CdSb-type ZnAs, under uniaxial strain of +2.4% in the [010] direction by HSE06 (remark: doubtful: the k-points may have missed a band edge, or a crossing of bands) => calculated band gap E_g 0.94 eV; vs experimental value: unstrained ZnAs (Pbca): band gap 0.9 eV (diffuse reflectance)
trigonal Ga3InSe3S (No. 156), ε_biax = -2.4% in the (0001) plane, all other strains zero by vdW-DF => calculated band gap E_g 1.27 eV
Cd2SeTe (P3m1), at 2 GPa by GW (G0W0@PBE) => calculated band gap E_g 0.96 eV
KNbO3 (Pm-3m) by PBE0 => calculated band gap E_g 3.48 eV
tetragonal Al3Ga2As5 (No. 119), biaxially strained by -1.6% in the (001) plane by PBE => calculated band gap E_g 1.07 eV
orthorhombic PbMg (No. 51), biaxially strained by +3% in the (001) plane by PBE => calculated band gap E_g 0.00 eV
GaSbSeTe2 (Imm2) by rev-vdW-DF2 => calculated band gap E_g 0.00 eV
trigonal SnTiSi2O8 (No. 143) by PBEsol => calculated band gap E_g 3.55 eV
rhombohedral PbRb2SeSO6 (No. 166), using the Rb2CdSeSO6 cell parameters by PBEsol => calculated band gap E_g 3.45 eV
YSc2InN4 (R-3m), -1.2% uniaxial strain along [0001] by PBEsol => calculated band gap E_g 0.68 eV
orthorhombic InTe (No. 58) by PW91 (remark: doubtful: it relaxed to a cell whose proportions differ from the given one's by over 8%) => calculated band gap E_g 0.25 eV; vs experimental value: InTe (I4/mcm): band gap 0.22 eV (polycrystal, optical absorption)
trigonal GaY3N4 (No. 156), at a pressure of 4 GPa by PBE => calculated band gap E_g 0.94 eV
monoclinic GaIn3N4 (No. 8), biaxially strained by +1.2% in the (100) plane by rev-vdW-DF2 => calculated band gap E_g 0.00 eV
orthorhombic Ti2SrBaO6 (No. 38) by HSE06 => calculated band gap E_g 3.42 eV; vs experimental value: Ba0.5Sr0.5TiO3 (alloy, Pm-3m): optical gap 3.05 eV (film, spin-coated at 5500 rpm on Si, annealed at 850 C, Tauc plot from reflectance)
rhombohedral AlGaSc3N5 (No. 160), using the Sc3InAlN5 cell parameters by HSE03 => calculated band gap E_g 1.72 eV
monoclinic ZnHg2Te3 (No. 5), biaxially strained by +1% in the (100) plane by PBE0@PBE => calculated band gap E_g 1.46 eV
trigonal Ti2S3Se (No. 156), biaxially strained by -1.6% in the (0001) plane by PBE+D3(BJ) => calculated band gap E_g 0.00 eV
Si5Ge7N16 (P1) by HSE06@PBE => calculated band gap E_g 4.80 eV
Hf2ZrTiO8 (C222), +4.5% biaxial strain in the (001) plane by PBE => calculated band gap E_g 2.98 eV
monoclinic Cd6Se5Te (No. 8), ε_biax = +2.25% in the (010) plane, all other strains zero by PBEsol (remark: doubtful: the gap is so narrow that the bands may be crossed or inverted) => calculated band gap E_g 0.14 eV
orthorhombic SnSiO4 (No. 65), +1% [100] uniaxial strain, lateral dimensions fixed by HSE06@PBE => calculated band gap E_g 3.52 eV
hexagonal WP (No. 187), biaxially strained by -3% in the (0001) plane by WC => calculated band gap E_g 0.00 eV; vs experimental value: unstrained WP (B31, Pnma): band gap 0 eV (a metal, no gap)
t-HfO2, under uniaxial strain of +1.5% in the [001] direction by HSE06@PBE => calculated band gap E_g 6.51 eV; vs experimental value: unstrained HfO2 (phase not stated): band gap 5.8 eV (approximate)
orthorhombic Si2GeSn (No. 25), [100]–[001] shear strain: +4.5% by PBE0 => calculated band gap E_g 1.02 eV
SnGeSiO6 (P2) by HSE06 => calculated band gap E_g 4.76 eV
monoclinic CdZnSi2O6 (No. 8), biaxially strained by +0.75% in the (010) plane by PBE+D3 => calculated band gap E_g 1.29 eV
rhombohedral LiNO3 (No. 160) by PBE+D3 => calculated band gap E_g 2.53 eV
tetragonal Hg2SeTe (No. 115), using the Cd2SeTe cell parameters by rev-vdW-DF2 => calculated band gap E_g 0.00 eV
zinc blende AlP (No. 216), biaxially strained by -3% in the (110) plane by GW (G0W0@PBE) => calculated band gap E_g 1.87 eV; vs experimental value: unstrained AlP (F-43m): band gap 2.45 eV (300 K)
rhombohedral AlScO3 (No. 161) by GW (G0W0@PBE) => calculated band gap E_g 7.23 eV
anatase TiO2 (I41/amd), -2% uniaxial strain along [001] by GW (G0W0@PBE) => calculated band gap E_g 3.53 eV; vs experimental value: unstrained TiO2 (anatase, I41/amd): band gap 3.2 eV
orthorhombic NiCoMn2 (No. 47), biaxially strained by +2% in the (001) plane by PBEsol => calculated band gap E_g 0.00 eV